Simulation summary

LDA gives MgAg2GeSe4 (I-42m) (remark: doubtful: it includes the strain energy of another functional's geometry) an enthalpy of formation of -0.37 eV per atom.

PBEsol gives Ni4Ge (P-1) (on the lattice of Pd4Ge) a density of states within about 0.2 eV of the Fermi energy of 1.668 states/eV per atom.

r²SCAN predicts that MnNi2Sb (Pm-3m) (remark: doubtful: it includes the strain energy of another functional's geometry) has an energy difference ΔE with respect to the Fm-3m ordered configuration of 144.0 meV/atom.

PET-OMAD-S (machine-learned potential) gives SnSi6C3Ge4 (Imm2) a G_VRH of 19.97 GPa, an E_Hill of 56.47 GPa, a νH of 0.414, a calculated Vickers hardness (empirical relation) of 3.015 GPa, a longitudinal sound speed in the polycrystalline material of 5.572 km/s and a vt (polycrystal) of 2.135 km/s.

MN12-SX predicts that As2SSe2 (C2/m) (at 1 GPa) (remark: doubtful) has an E_onset (α = 10 μm⁻¹) of 1.679 eV.

AM05 predicts that In6GaAs6Sb (R3m) has a calculated electronic band gap of 0.00 eV.

r²SCAN+rVV10 predicts that ScSe3Si (Cmc2_1) (constrained to the ScGeSe3 lattice) has a density of states within about 0.2 eV of the Fermi energy of 0.203 states/eV per atom.

optB86b-vdW gives CrSb2Zr6 (P-62m) an enthalpy of formation of -0.45 eV per atom.

HSE06 predicts that C2N4Si (Pn-3m) (+2.4% (111) biaxial strain) has a calculated electronic band gap of 5.58 eV.

PBEsol gives Cr4Al2SiC (P-6m2) (at 6 GPa) a density of states within about 0.4 eV of the Fermi energy of 0.927 states/eV per atom, a spin polarization around the Fermi energy of 0.88 % and a maximum site-projected spin moment of 0.254 μB.

MS-B86bl gives Fe4GaNi2Sn (P-4m2) a net magnetization of 1.28 μ_B/atom.

PBEsol predicts that BiGa2Ir4Nb4Sb (I-4) (strained +2.25% in shear between [110] and [001]) (remark: doubtful) has a me* of 0.24 mₑ.

r²SCAN predicts that Fe2Rh5Si (Pbam) has a V/N of 13.3 A^3/atom.

LDA gives Sr3SnSe (Pm-3m) a longitudinal sound speed in the polycrystalline material of 3.951 km/s, a vt (polycrystal) of 2.263 km/s and a θD from the mean sound velocity of 226.0 K.

In experiments on TiTe (P63/mmc), the volume is 20.34 Å³/atom (diffraction). PBEsol predicts that TiTe (I41md) has a V/N of 20.3 A^3/atom.

PET-OMat-S (machine-learned potential) gives CsNa2Sb (R-3m) a V/N of 40.5 A^3/atom.